Calculated properties

Formula & Symmetry & System & Method & Remark & Result & experimental value \\
\hline
Ge3SnHf2O9 & P4/mmm & at 1.5 GPa & r2SCAN & - & computed minimum direct band gap 2.105 eV & - \\
monoclinic Bi₃SbS₃ & P2₁/m & -2% (100) biaxial strain & revM06 & - & computed minimum direct band gap 2.549 eV & - \\
triclinic C₅₂H₄₆O₄ & P1̄ & - & rVV10 & - & computed minimum direct band gap 1.864 eV & - \\
orthorhombic Si₄Ge₃Sn & Pmm2 & - & revTPSS & - & computed minimum direct band gap 0.362 eV & - \\
rhombohedral MgCd₂Hg₂Se₅ & R3m & - & HSE06 & - & computed minimum direct band gap 0.849 eV & - \\
wurtzite magnesium monosulfide & - & - & HISS & - & computed minimum direct band gap 5.091 eV & - \\
CHF3 & P63 & at 3 GPa & DD-r2SCANH & - & computed minimum direct band gap 16.30 eV & - \\
rhombohedral ZnAlSbSe & R3m & - & Hartree-Fock & - & computed minimum direct band gap 6.620 eV & - \\
hexagonal AuCoO₂ & P6₃/mmc & - & r2SCAN+rVV10 & - & computed minimum direct band gap 1.432 eV & - \\
Tl2SnCl6 & Fm-3m & - & GW (G₀W₀@PBE) & - & computed minimum direct band gap 4.254 eV & - \\
ReSTe & F-43m & +2% biaxial strain in the (111) plane & revM06 & doubtful: the step to a band edge, which was taken from another method's bands, may not hold here & computed minimum direct band gap 2.120 eV & - \\
triclinic C₂₂H₁₀Cl₄N₂ & P1̄ & at 4 GPa & r2SCAN+rVV10 & - & computed minimum direct band gap 1.421 eV & - \\
monoclinic Y₂InGaAl₃As₇ & Cm & - & r2SCAN & - & computed minimum direct band gap 1.514 eV & - \\
rhombohedral iron tribromide & R3̄ & - & HSE06 & - & computed minimum direct band gap 2.477 eV; largest local spin magnetic moment μ_spin 4.092 μ_B & ordered moment = 4.9 μB (single crystal, for Fe, 4.8 K, single-crystal neutron diffraction) \\
monoclinic CCl₃F₃Si & C2/m & ε_[100] = +1.6%, uniaxial & r2SCAN0 & - & computed minimum direct band gap 9.078 eV & - \\
rhombohedral ZnIn₄P₄Te & R3m & - & HSE06 & - & computed minimum direct band gap 1.220 eV & - \\
RbLiH2Br2Cl2 & C2 & -1.2% uniaxial strain along [010] & HSEsol & - & computed minimum direct band gap 5.540 eV & - \\
tetragonal MgIn₂GeN₄ & I4̄2m & - & LDA & - & computed minimum direct band gap 0.840 eV & - \\
trigonal Pb₅Se₄Te & P3m1 & - & GW (G₀W₀@r2SCAN) & - & computed minimum direct band gap 1.176 eV & - \\
trigonal MgZn₅Se₂Te₄ & P3m1 & uniaxial ε_[11̄00] = +2.25%, ε_⊥ = 0 & M06-SX & - & computed minimum direct band gap 1.674 eV & - \\
orthorhombic Li₈SnGeO₈ & Amm2 & under +3% shear between [010] and [001] & evGW@r2SCAN & - & computed minimum direct band gap 6.796 eV; 50th-percentile optical transition energy 13.61 eV & - \\
hexagonal silicon(IV) oxide & P6₃22 & uniaxial ε_[0001] = -2.4%, ε_⊥ = 0 & RS-DDH & - & computed minimum direct band gap 9.972 eV & unstrained SiO2 (P42/mnm): optical gap = 8.75 eV (single crystal, 290 K, optical absorption threshold) \\
orthorhombic Ca₃SiO & Imma & uniaxial ε_[100] = +2%, ε_⊥ = 0 & HSEsol & - & computed minimum direct band gap 0.515 eV & unstrained Ca3SiO (Imma): band gap = 0.87 eV (powder, diffuse reflectance) \\
orthorhombic lead thiosilicate & Ama2 & - & DSH & - & computed minimum direct band gap 2.665 eV & - \\
GeC2N2Se2 & P-1 & - & GW (G₀W₀@r2SCAN) & - & computed minimum direct band gap 3.356 eV & - \\
monoclinic Ag₄AlGa₃Se₈ & C2 & fixed Ag₄AlGa₃S₈ cell & r2SCAN & doubtful: the cells may differ in a second way, such as a distortion that only some of them made, so their differences needn't come from the stated change & computed minimum direct band gap 1.582 eV & - \\
Cs2TiWN4 & I-4 & - & r2SCAN & - & computed minimum direct band gap 1.872 eV & - \\
orthorhombic ZnSnAsP & I2₁2₁2₁ & ε_[100] = +2.4%, uniaxial & GW (G₀W₀@r2SCAN) & - & computed minimum direct band gap 1.041 eV & - \\
CdPtF6 & P-31c & - & HSE06 & - & computed minimum direct band gap 4.438 eV & - \\
monoclinic C₃H₅N₅ & P2₁/c & - & r2SCAN+D3(BJ) & - & computed minimum direct band gap 3.880 eV & - \\
orthorhombic AlIn₃N₄ & Amm2 & - & HSE06 & - & computed minimum direct band gap 1.464 eV; directionally averaged hole effective mass (harmonic mean) 0.558 m₀ & - \\
tetragonal cadmium(II) telluride & P4₂/mnm & under +3.38% shear between [001] and [110] & HSE06 & - & computed minimum direct band gap 1.593 eV; directionally averaged hole effective mass (harmonic mean) 0.306 m₀; strain-induced change in total energy 1.464 meV atom⁻¹; tangential stress 0.372 GPa & CdTe (F-43m): band gap = 1.4 eV (p-type electrode); unstrained CdTe (zincblende, F-43m): hole mass = 0.66 m_e \\